r²SCAN gives YNb3O6 (R32) a shear modulus G of 99 GPa and a Young's modulus of 249 GPa. r²SCAN predicts that Cs4SiBr3 (P-42m) has a calculated VBM–CBM gap of 1.29 eV. HSE06 gives GdO2 (C2/m) a magnetic moment per atom of 0.00 μ_B/atom. r²SCAN+rVV10 predicts that rhombohedral Al₂TiS₄ (R3m) (remark: the magnetic order is undecided) has a largest local moment of 0.83 Bohr magnetons, a magnetisation μ0M of 0.11 T, an unsigned degree of spin polarisation at EF of 43 % and an E(lowest non-FM order) − E(FM) of 0.0 meV per magnetic atom. r²SCAN+rVV10 predicts that the tetragonal CsRb₂TlAt₄(001) surface (P4/mmm) has a γ_surf of 0.25 J/m². r²SCAN gives cubic Li₂Pd (Fm3̄m) a magnetic moment per atom of 0.00 μ_B/atom. r²SCAN+U+rVV10 predicts that monoclinic RbFe₁₂Si₁₆O₄₈ (C2) has a volume per atom of 12.4 Å³ per atom. r²SCAN+rVV10 gives Sn3O4 (C2/m) a magnetic moment per atom of 0.00 μ_B/atom. In the lab, Cu3AsS4 (phase not stated) shows a shear modulus of 47.5 GPa (298 K, ultrasound) and a Young's modulus of 132 GPa (298 K). r²SCAN predicts that tetragonal Cu₃AsS₄ has a shear modulus G of 36 GPa and a Young's modulus of 94 GPa. r²SCAN+rVV10 predicts that orthorhombic tungsten triselenide (WSe₃) (Immm) has a density of 5.67 g/cm^3, a formation energy with respect to competing phases of 325 meV per atom and an atomisation energy per atom of 4.26 eV atom⁻¹. r²SCAN gives La2Be2GeSi (P-6m2) a density of 5.29 g/cm^3, a formation energy with respect to competing phases of 9 meV per atom, an atomisation energy per atom of 4.65 eV atom⁻¹ and a density of states at the Fermi energy of 0.48 per eV per atom. r²SCAN predicts that the cubic ScMnNi₄(111) surface (F4̄3m) has a γ_surf of 2.15 J/m². DD-r²SCANH with spin-orbit coupling predicts that Ag2Se (P4/nmm) has an energy by which the lowest direct gap exceeds the band gap with the DD-r2SCANH functional of 0.92 eV. r²SCAN predicts that VPt2Al3 (Pmma) has a largest local moment of 2.07 Bohr magnetons, a magnetisation μ0M of 0.00 T, an unsigned degree of spin polarisation at EF of 0.00 % and an E(lowest non-FM order) − E(FM) of -127 meV per magnetic atom. r²SCAN+rVV10 gives monoclinic Co₃In₃P₄ (P2₁) an E_f of -0.32 eV atom⁻¹. r²SCAN+DMFT at 600 K, paramagnetic predicts that cubic Sr₈ScHfV₆O₂₄ (Pm3̄m) (double counting: following, bands: r2scan, kelvin: 600) has an Eg (DMFT, paramagnetic) of 0.0 eV, a largest screened local moment along one axis from paramagnetic DMFT of 0.89 Bohr magnetons and a largest DMFT instantaneous local moment m_inst along the spin quantisation axis of 1.62 Bohr magnetons. r²SCAN+rVV10 gives cubic Y₃SnB (Pm3̄m) a magnetic moment per atom of 0.00 μ_B/atom. HSE06 predicts that ZnMnO2 (P3m1) has a volume per atom of 12.6 Å³ per atom. r²SCAN gives hexagonal Ti₂CuBe₃ (P6₃/mmc) a B0 of 135 GPa. Measurements on SiSe2 (Ibam) find a volume of 28.28 Å³/atom (diffraction). r²SCAN+rVV10 predicts that orthorhombic silicon diselenide (SiSe₂) (Cmce) has a volume per atom of 26.2 Å³ per atom. r²SCAN gives cubic sodium oxide (Na₂O) (Fm3̄m) a magnetic moment per atom of 0.00 μ_B/atom. r²SCAN+rVV10 gives monoclinic MgSc₂Te₄ (C2/m) a calculated min. direct gap of 0.84 eV. PET-MAD, by classical dynamics at 300 K predicts that Li6LaAs3 (R3m) (temperature: 1200) has a coefficient of linear thermal expansion (CLTE) at 300 K from MD simulations using a universal machine-learning potential of 23.2 10⁻⁶/K. HSE06 gives tetragonal KBaSbO₄ (P4/nmm) a calculated min. direct gap of 3.88 eV and a calculated energy gap including spin-orbit interaction of 3.66 eV. r²SCAN predicts that monoclinic AlRhZrO₅ (P2₁/c) has a formation energy with respect to competing phases of 64 meV per atom. r²SCAN+rVV10 predicts that rhombohedral phosphorus pentasulfide (P₄S₁₀) (R3) has a volume per atom of 29.8 Å³ per atom. HSE06 predicts that Ti2GeO6 (P42/mnm) has a magnetic moment per atom of 0.00 μ_B/atom. an optimally tuned hybrid (PBE-based) gives Ca2(C2O4)(O2) (C2/m) an offset of the lowest direct gap above the band gap, calculated with the optimally tuned hybrid of 0.23 eV, a tuned percentage of short-range HF exchange of 40.0 % and a Wannier function spread (tuning orbital) of 1.99 Å². r²SCAN predicts that tetragonal AcAgOSe (P4/nmm) has a shear modulus G of 34 GPa and a Young's modulus of 88 GPa. r²SCANh gives tetragonal GaBAs₂ (I4̄2d) a volume per atom of 17.6 Å³ per atom. r²SCAN predicts that trigonal Sc₂Ga₃N₅ (P3m1) has an E_f of -1.23 eV atom⁻¹. r²SCAN+rVV10 gives the CuPt-ordered In₂SbAs(011̄8) surface a γ_surf of 0.59 J/m².